Simulation summary

Calculations on orthorhombic AuPb2Sn2 (space group Aea2, #41) with DFT (PBEsol) yield a DOS within ~0.2 eV of E_F of 0.488 states/eV per atom.
With DFT (r2SCAN), we obtain for trigonal AlGa2N3 (space group P-3m1, #164) (external pressure of 8 GPa) (remark: doubtful) a hole effective mass m_h* harmonically averaged over directions of 0.729 m_0.
With PBE+D3(BJ), we obtain for InGa3Se2S2 (space group P3m1) (+3.6% biaxial strain in the (0001) plane) a strain along the (0001) plane normal of -2.225 %.
With PET-OMat-S (machine-learned potential), we obtain for tetragonal Al7LaN8 (space group P4/mmm, #123) a heat of formation of -0.94 eV/atom.
With DFT (PBE), we obtain for hexagonal La2O3 (-4.5% equibiaxial strain in (11-20), other strain components zero) a hole effective mass m_h* harmonically averaged over directions of 1.268 m_0, an elastic strain energy of 57.72 meV atom⁻¹ and an avg. in-plane stress (+ = tension) of -13.50 GPa.
Calculations on tetragonal GaN2Y (space group I4_1/amd, #141) (fixed YInN2 cell) with DFT (PBE) yield a mean nearest-neighbor separation of 2.253 Å and a ⟨d⟩ from the Ga site to its 6 NNs of 2.361 Å.
Calculations on tetragonal Ag2Cu5Mn3 (space group P4/mmm, #123) (fixed Mn3Ag2Zn5 cell) with DFT (LDA) yield a DOS within ~0.2 eV of E_F of 0.661 states/eV per atom, a spin polarization near E_F of -58.10 % and a maximum local spin moment of 3.506 μB.
In experiments on SiZr (Pnma), the volume is 17.41 Å³/atom (diffraction). With DFT (LDA), we obtain for FeB-type SiZr a volume of 16.9 A^3/atom.
Calculations on trigonal MoS7SeTa3 (space group P3m1, #156) with r²SCAN+SOC (remark: doubtful) yield a DOS within ~0.4 eV of E_F of 0.442 states/eV per atom.
With BLYP, we obtain for InGaSe3 (space group R-3) a heat of formation of -0.44 eV/atom.
Calculations on CNb2Sn MAX phase with LAK yield a DOS within ~0.2 eV of E_F of 0.407 states/eV per atom.
With DFT (PBEsol), we obtain for monoclinic C5Hf6 (space group C2/m, #12) a DOS within ~0.4 eV of E_F of 0.227 states/eV per atom.
With DFT (PBEsol), we obtain for an atomically thin sheet of MoNbS4 (uniaxial strain ε_yy = -0.75%, y in-plane and ⊥ shortest lattice vector) a cell length a of 3.239 Å, a b-axis length of 5.562 Å, a mean nearest-neighbor separation of 2.407 Å, a vertical height h between the lowest and highest atoms of 3.123 Å, a distance from sulfur to the closest atom in its first coordination shell of 2.397 Å and a largest S–ligand distance in the first coordination shell of 2.449 Å.
Calculations on orthorhombic BaO6SrZr2 (space group Pmm2, #25) with DFT (PBE) yield a volume of 14.9 A^3/atom.
Calculations on trigonal GaInN3Sc (space group P3m1, #156) with DFT (PBEsol) yield an elastic stiffness constant C13 of 101.1 GPa, an elastic stiffness constant C33 of 397.4 GPa, an elastic stiffness constant C44 of 94.34 GPa, a VRH Poisson's ratio of 0.280, an aggregate compressional wave velocity V_P of 7.109 km/s and a v_t (polycrystal) of 3.928 km/s.
Calculations on tetragonal Ge4Pb (space group I-4m2, #119) (under biaxial strain of +2.4% in the (001) plane) with optB88-vdW yield an elastic strain energy of 6.838 meV atom⁻¹ and an avg. in-plane stress (+ = tension) of 1.470 GPa.
With DFT (PBEsol), we obtain for rhombohedral CGeSn2 (space group R3m, #160) a theoretical density of 6.133 g cm⁻³, a mean nearest-neighbor separation of 2.317 Å, a cell length a of 3.901 Å, a lattice constant c of 19.85 Å and a mean radius of the first coordination shell around the tin site of 2.299 Å.
Calculations on ZnAl2O4 spinel (space group Fd-3m) (-0.8% biaxial strain in the (001) plane) with HSE06@PBE yield a calculated band-gap energy of 5.75 eV.
As measured, unstrained O3SrTi (cubic perovskite, Pm-3m) has a smallest direct gap of 3.75 eV (Γ-Γ). With PBEsol0, we obtain for cubic O3SrTi (space group Pm-3m, #221) (+2.25% shear deformation between [110] and [001]) a calculated lowest direct band-gap energy E_dir of 4.251 eV.
Calculations on LiInSnO4 (space group Pmc21) with DFT (PBEsol) (remark: doubtful) yield a hole effective mass m_h* harmonically averaged over directions of 2.501 m_0.
Calculations on orthorhombic Ge7Si (space group Pmm2, #25) with GFN1-xTB (tight binding) yield a volume of 24.0 A^3/atom.
With rVV10, we obtain for trigonal MoReSSe3 (space group P3m1, #156) a DOS within ~0.2 eV of E_F of 0.605 states/eV per atom and a spin polarization near E_F of 4.20 %.
With DFT (PBEsol), we obtain for an atomically thin sheet of H2Mg2O3 (+0.75% equibiaxial in-plane strain) an elastic strain energy of 0.541 meV atom⁻¹ and a mean in-plane 2D stress (positive = tensile) of 1.387 N/m.
Calculations on tetragonal HfO4Zr (space group P-4m2, #115) with DFT (PBEsol) yield a heat of formation of -3.59 eV/atom.
Calculations on rhombohedral AlO6ScY2 (space group R3, #146) with DFT (r2SCAN) yield a m_e* of 2.05 m_0.
With DFT (PBE), we obtain for AgZn3 (space group P-6m2) (+3.6% biaxial strain in the (0001) plane) (remark: doubtful) a DOS within ~0.2 eV of E_F of 0.259 states/eV per atom, a ⟨v_F⟩ of 10.48 10⁵ m/s, an elastic strain energy of 13.20 meV atom⁻¹ and an avg. in-plane stress (+ = tension) of 3.655 GPa.
Measurements on RhY (Pm-3m) find a = 3.41 Å (CsCl type, 298 K). With DFT (PBEsol), we obtain for CsCl-type RhY a cell length a of 3.382 Å, a theoretical density of 8.237 g cm⁻³, a mean nearest-neighbor separation of 2.929 Å, a distance from yttrium to the closest atom in its first coordination shell of 2.929 Å and a largest Y–ligand distance in the first coordination shell of 2.929 Å.
With PBEsol+U, we obtain for trigonal Mg3S5SeZn3 (space group P3m1, #156) a m_e* of 0.20 m_0.
With DFT (PBE), we obtain for monoclinic C5GeSi6 (space group Cm, #8) (under biaxial strain of +0.5% in the (001) plane) a DOS within ~0.4 eV of E_F of 0.099 states/eV per atom, an elastic strain energy of 0.688 meV atom⁻¹ and an avg. in-plane stress (+ = tension) of 1.998 GPa.
With DFT (LDA), we obtain for hexagonal CGe2Si (space group P-6m2, #187) (external pressure of 0.5 GPa) a volume of 19.6 A^3/atom.
With PET-MAD-S 1.6 (machine-learned potential), we obtain for cubic Mn2SnW (space group Fm-3m, #225) (under biaxial strain of +2.4% in the (001) plane) an elastic strain energy of 17.50 meV atom⁻¹ and an avg. in-plane stress (+ = tension) of 8.630 GPa.
With hybrid DFT (HSE06), we obtain for trigonal AlGaInSb3 (space group P3m1, #156) a calculated band-gap energy of 0.43 eV.